Calculated properties

At the r2SCAN level, Ba2Nb5O8 (barium niobium oxide) (P4/mmm) shows a volume per atom of 14 Å^3/atom. At the r2SCAN level, MnCuAsS (Cmcm) shows a volume per atom of 19 Å^3/atom. At the r2SCAN level, TcRhGeAs (Pmn2_1) shows a volume per atom of 15 Å^3/atom. At the PBE level, Ni3Mn2F10 (nickel manganese fluoride) (C2/m) shows a volume per atom of 12 Å^3/atom. At the r2SCAN+U level, Cs4CaNi3F12 (cesium calcium nickel fluoride) (R-3m) shows a volume per atom of 17 Å^3/atom. At the PBE level, YbNiH (ytterbium nickel hydride) (Cmcm) shows a volume per atom of 14 Å^3/atom. At the HSEsol level, RbZnP (P63/mmc) shows a volume per atom of 26 Å^3/atom. According to r2SCAN, SrFeSi (strontium iron silicide) (P4/nmm) has a volume per atom of 22 Å^3/atom. At the r2SCAN level, KRhF4 (Cmcm) shows a volume per atom of 16 Å^3/atom. According to PBE, CeCr2B6 (cerium chromium boride) (Immm) has a volume per atom of 9 Å^3/atom. When CeCr2B6 (Immm) is measured, the volume is 9.40 Å³/atom (diffraction). At the r2SCAN level, KCuMnO3 (potassium copper manganese oxide) (C2/c) shows a volume per atom of 14 Å^3/atom. According to r2SCAN+rVV10, KCuThSe3 (potassium copper thorium selenide) (Cmcm) has a volume per atom of 27 Å^3/atom.